Formula  Symmetry  System  Theory  Remark  Result  measured
CoNiInSb  P21  -  PBEsol+DMFT  -  calculated band gap 0.00 eV  -
Ti5V3O16  P1  -  BEEF-vdW  doubtful: the gap is so narrow that the bands may be crossed or inverted  calculated band gap 0.07 eV  -
iridium trioxide  R-3c  neutral oxygen vacancy (V_O), 32-atom supercell, O-rich conditions  DFT-PBEsol  -  defect formation energy 2.41 eV  -
CuAlSSe  Cc  (010) surface, 15.3 Å film  DFT (LDA)  -  ionization energy 5.59 eV  -
La2Ni2Sn (1 0 0) surface  P4/mbm  7.5 Å thick layer  DFT-PBEsol  -  work function 2.62 eV  -
PtPdSi  P4/nmm  neutral Pd-on-Si antisite, 24-atom cell  DFT-HSE06  -  density of states within about 0.4 eV of the Fermi level 0.280 states/eV per atom  -
WSSe  Pnma  sheet, 3 layers  HSE06+D3(BJ)  -  calculated smallest direct gap 2.060 eV; hole mass (harmonic mean over directions) 0.784 m_e  WSSe (alloy, P63/mmc): optical gap = 1.77 eV (1 layer, micro-photoluminescence peak)
Cu3Au-type Pt3Sn  -  substitutional tungsten impurity at the tin site (W_Sn), 1/8 substitution  DFT-r2SCAN  -  lattice constant a 4.017 Å; mean distance from the doped site to its 12 nearest neighbours 2.763 Å; change in volume per atom -0.598 %  -
Li2SnF6  P42/mnm  (001) surface, 9.2 Å film  DFT-PBEsol  -  surface energy 0.24 J/m2  -
lenaite (silver iron sulfide)  -  -  DFT-HSE06  -  calculated widest gap near the Fermi level 1.869 eV; calculated gap between filled and empty levels 1.869 eV; largest spin moment on one atom 3.761 μB  AgFeS2 (I-42d): band gap = 0.88 eV (nanostructure, optical measurements on nanowire ensembles)
BaRh2P2  I4/mmm  substitutional iron impurity at the rhodium site (Fe_Rh), 1/10 substitution  DFT-r2SCAN  -  lattice constant a 3.923 Å; lattice constant c 12.76 Å; mean distance from the doped site to its 4 nearest neighbours 2.218 Å; change in volume per atom -1.014 %  -
V2MoAu (1 0 0) surface  P4/nmm  9.2 Å thick layer  DFT-PBEsol  -  surface energy 2.65 J/m2  -
chalcopyrite ZGP  I-42d  substitutional boron impurity at the germanium site (B_Ge), 1/8 substitution  optPBE-vdW  doubtful: it includes the strain energy of another functional's geometry  substitution energy 0.81 eV  -
Ga2S2Te  I41md  substitutional bromine impurity at the tellurium site (Br_Te), 1/6 substitution  DFT-r2SCAN  -  lattice constant a 7.216 Å; lattice constant c 10.14 Å; mean distance from the doped site to its 2 nearest neighbours 2.487 Å; change in volume per atom 1.233 %  -
HfRh6Al5 (0 1 0) surface  Cmmm  6.3 Å thick layer  DFT-r2SCAN  -  mean distance to the nearest neighbour 2.597 Å; distance between the film's outermost nuclei 4.390 Å; shortest distance between two atoms 2.568 Å  -
Ga2GeO5  Pnnm  substitutional vanadium impurity at the germanium site, 1/4 substitution  CAM-B3LYP  doubtful: differences from other cells or methods may come from unequal k-meshes, smearings or other settings  largest spin moment on one atom 0.795 μB  -
Li2NiIn  F-43m  -  WC  -  density of states within about 0.2 eV of the Fermi level 0.467 states/eV per atom; mean Fermi velocity 6.762 10⁵ m/s  -
cesium scandium molybdate  P-3m1  substitutional tungsten impurity at the molybdenum site (W_Mo), 1/6 substitution  DD-RSH-CAM  -  calculated widest gap near the Fermi level 7.540 eV; calculated gap between filled and empty levels 7.540 eV  -
WZnAl2  I-4m2  (100) surface, 3.7 Å film  DFT-r2SCAN  -  mean distance to the nearest neighbour 2.554 Å; distance between the film's outermost nuclei 2.210 Å; shortest distance between two atoms 2.521 Å  -
TaW6  -  (10-10) film, about 10 Å thick ({541} on the underlying cubic axes)  HISS  -  calculated band gap 0.00 eV  -
Si8Ge3Sn5  P1  substitutional lead impurity at the silicon site (Pb_Si) (site 5 of 8), 1/16 substitution  B1WC  -  calculated widest gap near the Fermi level 0.667 eV; calculated gap between filled and empty levels 0.667 eV  -
InRhF6  R-3  Co substituting for Rh, 1 in 4  DFT-HSE06  doubtful  calculated widest gap near the Fermi level 1.447 eV  -
NbCoP (1 0 0) surface  Pnma  9.1 Å thick layer  DFT-PBEsol  -  surface energy 3.04 J/m2  -
Ti2PSe2  R-3m  -  HSE06+D3(BJ)  -  density of states within about 0.2 eV of the Fermi level 0.329 states/eV per atom  -
FeRuPd2Ni4B4  Amm2  -  DFT-r2SCAN  -  density of states within about 0.4 eV of the Fermi level 0.677 states/eV per atom; spin polarisation near the Fermi level -13.59 %; largest spin moment on one atom 2.870 μB; energy of mixing from FePdNi2B2 and RuPdNi2B2 in the Fmm2 structure 3.288 meV/atom  -
TiSn2S2Te3Se  Cm  -  PET-OMat-S (machine-learned potential)  doubtful: it includes the strain energy of another functional's geometry  energy of mixing from TiSn2S2Se4 and TiSn2S2Te4 in the C2/m structure -9.000 meV/atom  -
CaMn2NAs  Cmcm  -  DFT-PBEsol  -  calculated gap between filled and empty levels 0.000 eV  -
RuIr2Co  I-4m2  neutral Co vacancy, 32-atom cell  PBEsol+DMFT  -  largest lasting moment of a d shell in the paramagnet 0.415 μB; largest instantaneous moment of a d shell 1.577 μB  -
CuAu-type NiPt  -  substitutional lithium impurity at the platinum site (Li_Pt), 1/16 substitution  DFT-r2SCAN  -  substitution energy -0.15 eV  -
strontium nitride hydride  R-3m  -  DFT-HSE06  -  calculated smallest direct gap 2.775 eV  -
VW3  Immm  -  DFT-HSE06  -  volume 15.1 Å³/atom  -
Al5P2Sb3 (1 0 0) surface  I-4m2  6.2 Å thick layer  mBEEF  doubtful: the gap is so narrow that the bands may be crossed or inverted  calculated smallest direct gap 0.525 eV  -